We ran PBEsol on La₂PdZnAs₂O₂ in P4̄m2, no. 115 (+0.8% strain applied along the [100] axis) and found that its lowest zone-centre optic mode frequency (negative when imaginary) is 57.77 1/cm.
We ran mBEEF on WC in Cmcm and found that its atomic volume is 11.3 Å3/atom. In the lab, WC (P-6m2) shows a volume of 10.38 Å³/atom (300 K, diffraction).
When beta-cristobalite silica in I4̄2d, no. 122 is calculated with PBEsol, the mass density is 2.169 g/cm3, the mean nearest-neighbour (NN) spacing is 1.621 Å, the a-axis lattice constant is 5.002 Å, the unit-cell edge length c is 7.353 Å and the minimum nearest-neighbour distance for Si is 1.621 Å. As measured, it has a = 5.07, c = 7.17 Å (β-cristobalite). As measured, SiO2 (α) has a density of 2.6 g/cm³.
We ran PBEsol on CaLaCu in Cmcm, no. 63 and found that its ΘD (elastic) is 172.5 K.